{"formula": "hexagonal MoP", "xc": "DFT-r2SCAN", "DOS near EF (about ±0.2 eV) [states/eV per atom]": 0.376, "Fermi-surface average of vF [10⁵ m/s]": 6.365, "unscreened plasma energy averaged over polarisation directions [eV]": 5.483, "Drude ħω_p (ab-plane component) [eV]": 5.157, "Drude plasma energy ħω_p along the c axis [eV]": 6.084, "ρ × λ (directional average) [10⁻¹⁶ Ω m²]": 11.51}
{"formula": "SnP₃", "sg": "Pmm2", "case": "using the SnAs₃ cell parameters", "xc": "DFT-PBEsol", "DOS near EF (about ±0.2 eV) [states/eV per atom]": 0.432}
{"formula": "ordered Ga₀.₄Al₀.₆", "sg": "R3̄m", "xc": "DFT-r2SCAN", "DOS near EF (about ±0.2 eV) [states/eV per atom]": 0.386, "unscreened plasma energy averaged over polarisation directions [eV]": 11.91, "Drude ħω_p (ab-plane component) [eV]": 11.91, "Drude plasma energy ħω_p along the c axis [eV]": 11.93, "ρ × λ (directional average) [10⁻¹⁶ Ω m²]": 5.427, "in-plane ρλ product [10⁻¹⁶ Ω m²]": 5.366}
{"formula": "ordered Ta₁.₅Nb₀.₅Cr", "sg": "P4/mmm", "xc": "MS-PBEl", "DOS near EF (about ±0.2 eV) [states/eV per atom]": 1.027}
{"formula": "TaAu", "sg": "Pmma", "xc": "DFT-PBEsol", "DOS near EF (about ±0.2 eV) [states/eV per atom]": 0.723, "Fermi-surface average of vF [10⁵ m/s]": 4.808, "modulus of rigidity (Hill average) [GPa]": 70.92, "aggregate Young's modulus Y (VRH) [GPa]": 191.8, "unscreened plasma energy averaged over polarisation directions [eV]": 5.556, "ρ × λ (directional average) [10⁻¹⁶ Ω m²]": 8.826}
{"formula": "Au₂InSnSb₂", "sg": "R3m", "xc": "optB88-vdW", "DOS near EF (about ±0.2 eV) [states/eV per atom]": 0.459}
{"formula": "ε1-Cu₃Ge", "sg": "Pmmn", "case": "+1.5% isotropic strain within the (001) plane", "xc": "PBEsol+D3(BJ)", "DOS near EF (about ±0.2 eV) [states/eV per atom]": 0.256}
{"formula": "HfAuAgZn", "sg": "F4̄3m", "xc": "DFT-HSE06", "DOS near EF (about ±0.2 eV) [states/eV per atom]": 0.286, "Fermi-surface average of vF [10⁵ m/s]": 7.468, "modulus of rigidity (Hill average) [GPa]": 29.37, "aggregate Young's modulus Y (VRH) [GPa]": 82.07, "C11 [GPa]": 144.9, "C12 [GPa]": 126.9}
{"formula": "hcp Co", "case": "+1% uniaxial strain parallel to [11̄00]", "xc": "DFT-PBEsol", "DOS near EF (about ±0.2 eV) [states/eV per atom]": 0.845, "spin polarisation of the electronic states near the Fermi level [%]": -61.70, "maximum site-projected spin moment [μB]": 1.634, "elastic strain energy [meV/atom]": 0.974, "uniaxial stress (+ tensile, − compressive) [GPa]": 3.054, "experiment": "unstrained Co (P63/mmc): ordered moment = 1.71 μB (powder, for Co)"}
{"formula": "AlSb", "sg": "P63/mmc", "xc": "DFT-PBEsol", "DOS near EF (about ±0.2 eV) [states/eV per atom]": 0.377, "Fermi-surface average of vF [10⁵ m/s]": 7.825}
{"formula": "Hf₃Te₂", "sg": "I4/mmm", "case": "(001)-plane biaxial strain: +1.5%, cell clamped out of plane", "xc": "HSE06+D3(BJ)", "DOS near EF (about ±0.2 eV) [states/eV per atom]": 0.343, "⟨σ∥⟩ (tension positive) [GPa]": 4.060}
{"formula": "Sn2ZnN", "sg": "P63/mmc", "xc": "DFT-HSE06", "remark": "doubtful", "DOS near EF (about ±0.2 eV) [states/eV per atom]": 0.321}